Computed values

C12H4F4Cl2O2 in P-1, triclinic | rVV10 | harmonic mean of the directional hole effective masses 2.337 m_0 | arithmetic mean of the Voigt and Reuss shear moduli 3.36 GPa | Hill Young's modulus E_H 9.19 GPa | Voigt-Reuss-Hill Poisson ratio ν_VRH 0.368
Ti4CN3 in Cmmm, orthorhombic, [010] axis strained uniaxially by -1.6% | GFN1-xTB (tight binding) | atomic volume 9.3 Å^3/atom
ScPt2Ni in I4/mmm, tetragonal | hybrid DFT (HSE06) (remark: doubtful) | ΔH_f -0.97 eV/atom
WS2 in P-6m2, -0.75% biaxial strain in the (0001) plane | GFN1-xTB (tight binding) (remark: doubtful: it relaxed to a cell whose proportions differ from the given one's by over 8%) | atomic volume 17.3 Å^3/atom; vs measured: unstrained WS2 (R3m): volume 17.74 Å³/atom (diffraction)